Computed values

[MS-PBEl] MgBi2O6 (#162): cell volume per atom = 13.4 Å³/atom
[PET-OMAD-S (machine-learned potential)] Hg2Zn3S2Te3 (#160), +4.5% [1-100]/[11-20] shear strain (remark: without LO-TO splitting): highest phonon wavenumber at q = 0 (without LO–TO splitting) = 306 cm-1
[rSCAN] MgZnCd2Te4 (#8): hole effective mass (harmonic mean over directions) = 0.265 m_e
[SevenNet-l3i5 (machine-learned potential)] Bi2AsSeS (#12): Voigt–Reuss–Hill shear modulus = 8.89 GPa, E_Hill = 23.13 GPa, maximum phonon frequency at Γ (simulation cell) = 255.7 cm-1, enthalpy of mixing ΔH_mix from the C2/m end members Bi2AsS2 and Bi2AsSe2 = -0.780 meV per atom, Poisson's ratio (Voigt–Reuss–Hill average) = 0.300, isotropic aggregate VP = 2.119 km/s
[rVV10] SrPb2O2I2 (C2/m) (remark: without LO-TO splitting): highest phonon wavenumber at q = 0 (without LO–TO splitting) = 395 cm-1
[rVV10] In2O2ClBr (Pmm2): maximum phonon frequency at Γ (simulation cell) = 592.5 cm-1
[DFT-PBEsol] La6Cu3Ni (#38), uniaxial strain ε = +1% along [010] (remark: without LO-TO splitting): highest phonon wavenumber at q = 0 (without LO–TO splitting) = 128 cm-1
[LDA (VWN)] YScIn2N4 (P4mm): calculated energy band gap = 0.50 eV
[DFT-HSE06] HfVC (#69): cell volume per atom = 12.2 Å³/atom
[DFT-PBEsol] CaPbWO6 (#149) (remark: without LO-TO splitting): highest phonon wavenumber at q = 0 (without LO–TO splitting) = 751 cm-1
[r2SCAN+D3(BJ)] La2CCl2 (#164), in the unit cell of Gd2CCl2 (remark: without LO-TO splitting): highest phonon wavenumber at q = 0 (without LO–TO splitting) = 513 cm-1
[DFT-PBEsol] YTaO4 (#12): cell volume per atom = 15.1 Å³/atom; vs measured: YTaO4 (P2/c): volume 12.25 Å³/atom (diffraction)